Calculated properties

1. Hf2PtS2Se4 (Cm), +2% [001] uniaxial strain: GW (G0W0@PBEsol) theoretical lowest direct bandgap 1.604 eV
2. beta-InSe, under an applied pressure of 2 GPa: LDA theoretical lowest direct bandgap 0.449 eV; vs measured: InSe (P63/mmc) at ambient pressure: band gap = 1.28 eV
3. BaGe3O4 (P-62c), under biaxial strain of +0.8% in the (10-10) plane: B3LYP theoretical lowest direct bandgap 3.691 eV
4. C11H20N2O3 (P1), under an applied pressure of 4 GPa: HSE06+D3(BJ) theoretical lowest direct bandgap 6.395 eV
5. Sc2O3 (C2/m): DD-PBE0 theoretical lowest direct bandgap 6.064 eV; vs measured: Sc2O3 (Ia-3): band gap = 6.0 eV (approximate)
6. CuAsO4 (C2/m): LDA theoretical lowest direct bandgap 0.885 eV
7. Fr2NiF6 (Fm-3m), under biaxial strain of +1.5% in the (001) plane: r2SCAN theoretical lowest direct bandgap 2.411 eV
8. NaLiB2C2 (P-6m2), uniaxial [0001] strain of +3%, laterally clamped: HSE06@PBE theoretical lowest direct bandgap 1.680 eV
9. ScAu3O6 (P-1): HSE06 theoretical lowest direct bandgap 2.551 eV
10. Be2Cd3Se3Te2 (R3m): r2SCAN theoretical lowest direct bandgap 0.810 eV
11. C6H4F4Br2P2 (P-1), at 1.5 GPa: HSE06+D3 theoretical lowest direct bandgap 3.820 eV
12. delafossite YCuO2 (R-3m), under biaxial strain of +2% in the (0001) plane: vdW-DF2 theoretical lowest direct bandgap 2.957 eV
13. C10H4P2S2 (P21/c): HSE06+D3(BJ) theoretical lowest direct bandgap 2.045 eV, hole conductivity effective mass (directional harmonic mean) 1.329 mₑ
14. BaCuPS4 (I-4), under biaxial strain of +4.5% in the (001) plane: HSE06 theoretical lowest direct bandgap 3.449 eV, E(ε) − E(0) 12.76 meV/atom, mean in-plane stress σ∥ (positive = tensile) 1.918 GPa
15. KLaZrSnO6 (I-4), -2% biaxial strain in the (110) plane: HSE06@PBE theoretical lowest direct bandgap 6.332 eV
16. C26H10N4 (P-1), under an applied pressure of 2 GPa: HSE06+D3(BJ) theoretical lowest direct bandgap 0.961 eV
17. YSc2In3N6 (Cm): PBEsol theoretical lowest direct bandgap 1.123 eV
18. GeHfO3 (Pm-3m), at 9 GPa: r2SCAN theoretical lowest direct bandgap 2.156 eV
19. SrCaY4O8 (Amm2), +2.4% biaxial strain in (001), no Poisson relaxation: DD-r2SCANH theoretical lowest direct bandgap 5.903 eV
20. wurtzite-stannite MgCu2SiS4, +1.5% biaxial strain in (100), no Poisson relaxation: CAM-B3LYP theoretical lowest direct bandgap 5.931 eV; vs measured: unstrained MgCu2SiS4 (Pmn21): band gap = 3.2 eV (powder, UV/Vis/NIR diffuse reflectance)
21. KLaSn2O6 (P4/mmm), +2.4% [100] uniaxial strain: HSE06@PBE theoretical lowest direct bandgap 3.588 eV
22. Na2SnBr4 (Cmmm): HSE06 theoretical lowest direct bandgap 3.586 eV
23. GeH3BrClF (Pnma): DD-RSH-CAM theoretical lowest direct bandgap 6.450 eV
24. chalcopyrite CdGeP2, under biaxial strain of +0.8% in the (110) plane: HSE06 theoretical lowest direct bandgap 1.653 eV, median of the energy distribution of optical transitions 4.800 eV, E(ε) − E(0) 1.220 meV/atom, mean in-plane stress σ∥ (positive = tensile) 1.156 GPa; vs measured: CdGeP2 (chalcopyrite, I-42d): band gap = 1.72 eV (300 K, direct, undoped)